r2SCAN meta-GGA run on Ir4Si5 (P2_1/m) finished: volumetric mass density = 11.58 g/cc, formation energy with respect to competing phases = -4 meV/atom, atomization energy per atom = 6.48 eV/atom, density of states at the Fermi level = 0.14 per eV per atom
r2SCAN meta-GGA run on (01-14)-oriented PdCu5Zn6 surface (P-3m1) finished: E_surf = 1.34 J/m^2
r2SCAN+U run on Li4Fe2TeO8 (Pbam) finished: V/N = 10.3 Å3/atom
r2SCAN meta-GGA run on Hg3V2O6 (P-1), (01-2) surface (remark: perhaps lowered by a distortion) finished: E_surf = 0.28 J/m^2
G0W0@r2SCAN, with spin-orbit coupling where it matters, at 300 K run on Ag2HgSiTeS3 (Cm) finished: G0W0 electron density-of-states effective mass = 0.22 mₑ
r2SCAN meta-GGA run on Hf5AlSi2 (I4/mcm) finished: shear modulus G = 81 GPa, E-modulus = 201 GPa
r2SCAN meta-GGA run on ZrTi (Amm2) finished: charge-current spin polarization P_j (majority spin positive) = 0.00 %, minimum directional plasma frequency = 2.08 eV, ħω_p (largest principal component) = 2.47 eV, ρ × λ = 23.0 10⁻¹⁶ Ω m², best-axis resistivity scaling figure of merit ρ_0 × λ = 19.8 10⁻¹⁶ Ω m², worst-axis ρλ product = 28.1 10⁻¹⁶ Ω m²
r2SCAN meta-GGA run on Rb3KBi4O12 (P4/mmm) finished: volumetric mass density = 7.27 g/cc, formation energy with respect to competing phases = 83 meV/atom, atomization energy per atom = 3.50 eV/atom, density of states at the Fermi level = 0.42 per eV per atom
anisotropic Eliashberg theory in PBEsol run on NbTcSi (P-62m) finished: T_c obtained by solving the anisotropic Eliashberg equations = 15.0 K
r2SCAN meta-GGA run on (11-20)-oriented HfZr2O3 surface (P-62m) finished: E_surf = 1.80 J/m^2
r2SCAN meta-GGA run on Cs2PbSi (I-42d), temperature: 300 finished: r2SCAN-BTE phonon thermal conductivity at 300 K, maximised over all directions = 0.20 W/m-K, mean κ_lat at 300 K with no phonon–isotope scattering (r2SCAN phonon BTE) = 0.20 W/m-K, proportion of heat-carrying phonon scattering due to four-phonon interactions in an r2SCAN BTE calculation at 300 K = 8.6 %, thermal-conductivity-weighted median phonon mean free path at 300 K from r2SCAN BTE calculations = 15.7 nm, κ_ph,a (300 K, r2SCAN BTE) = 0.20 W/m-K, b-axis lattice thermal conductivity at 300 K from the Boltzmann transport equation with r2SCAN = 0.20 W/m-K
HSE06 hybrid DFT run on Cs5InPb8 (R-3m) finished: calculated band gap = 0.74 eV
r2SCAN+U run on BaCu2O2 (I4_1/amd) finished: V/N = 16.4 Å3/atom [experiment: volume 16.48 Å³/atom (diffraction)]
r2SCAN+U run on Zn2W3O8 (P6_3mc), temperature: 300 finished: maximum directional κ_L at 300 K from the r2SCAN+U phonon Boltzmann transport equation = 14.24 W/m-K, orientation-averaged κ_ph at 300 K with all elements monoisotopic (Boltzmann transport, r2SCAN with a Hubbard U correction) = 11.96 W/m-K, four-phonon contribution to the total scattering rate of heat-carrying phonons at 300 K (BTE, r2SCAN+U) = 3.8 %, r2SCAN+U BTE phonon MFP at 50% thermal conductivity accumulation at 300 K = 86.1 nm, lattice thermal conductivity along the a axis at 300 K from the Boltzmann transport equation with r2SCAN+U = 14.24 W/m-K, lattice thermal conductivity along the b axis at 300 K (BTE, r2SCAN+U) = 14.24 W/m-K
r2SCAN with the gap of HSE06, with independent particles run on PtPHS (Pc) finished: extinction coefficient k of the film at 248 nm = 1.51, film RI at 248 nm = 3.12
r2SCAN+rVV10 run on KNaGa2Bi2Sb6 (Pmn2_1) finished: shear modulus G = 17 GPa, E-modulus = 42 GPa
Boltzmann equation in PET-MAD, on a structure that the potential relaxed and DFT didn't run on CaPtO3 (Cmcm), temperature: 300 finished: mean lattice thermal conductivity κ_L at 300 K (BTE, machine learning potential) = 28.68 W/m-K, κ_L,avg (300 K, isotopically pure, BTE, MLIP) = 29.13 W/m-K, MLIP-predicted mean relative line width of the phonon modes at 300 K from the Peierls-Boltzmann equation = 0.70 %, proportion of lattice thermal conductivity due to interband phonon tunnelling at 300 K (Boltzmann transport, machine-learned interatomic potential) = 0.58 %, fractional four-phonon scattering rate Γ_4/Γ_tot of heat-carrying phonons at 300 K from the Boltzmann transport equation (BTE) using an ML interatomic potential = 4.9 %, cutoff MFP giving half of the total lattice thermal conductivity at 300 K by the BTE with a machine-learned force field = 50.2 nm
HSE06 hybrid DFT run on TiO2 (Pbcn) finished: ε_∞ = 5.98, frequency of the lowest-lying optic mode at the zone centre = 41 cm-1, ω_max(Γ) with LO–TO splitting = 856 cm-1 [experiment: TiO2 (rutile, P42/mnm): electronic permittivity 7.37 (weighted mean over directions)]
r2SCAN+rVV10 with independent particles and HSE06's gap, at long wavelengths run on LiCu4B9C12N9I5 (P1), gap: HSE06, wavelength: 589, thickness: 500 finished: index of refraction n(λ → ∞) at the independent-particle level = 2.54, independent-particle birefringence Δn in the long-wavelength limit = 0.889
r2SCAN meta-GGA run on KCuB3Se (I4/mmm) finished: V/N = 14.0 Å3/atom
r2SCAN+rVV10 run on gamma-InSe finished: magnetization M = 0.00 μB/atom
r2SCAN meta-GGA run on Li4Al2Ti5Nb4O25 (Cmc2_1) finished: K_0 = 148 GPa
HSE06 hybrid DFT run on AsP7 (P1) finished: calculated band gap = 1.37 eV
r2SCAN meta-GGA run on CsAuZn (R-3m) finished: ΔH_f = -0.24 eV/atom